Computed values

tetragonal HfSiC₂ (space group P4̄m2) by MS2 => calculated energy band gap 0.0 eV
orthorhombic MnPt₂Al (space group Cmmm) by PBEsol+SOC (remark: not the ground state) => calculated energy band gap 0.0 eV
orthorhombic TiNbRu₂Co₂ (space group Imm2), +0.75% biaxial strain in the (010) plane by HSE06 => calculated energy band gap 0.0 eV
orthorhombic LaAuZn (space group Pnma), on the lattice of CaAuZn by r2SCAN => calculated energy band gap 0.0 eV
triclinic C₁₇H₁₀FN₃O₂ (space group P1̄) by DD-r²SCANH => calculated energy band gap 4.2 eV
CdSnAs2 (space group Ama2) by r2SCAN => calculated energy band gap 0.0 eV; vs experiment: CdSnAs2 (I-42d): band gap = 0.26 eV
B1 PbTe, +1.2% shear strain between [110] and [001] by r2SCAN => calculated energy band gap 1.0 eV; vs experiment: unstrained PbTe (rock-salt, Fm-3m): band gap = 0.3 eV
tetragonal CaCoNiSi₂ (space group I4̄) by TASK => calculated energy band gap 0.0 eV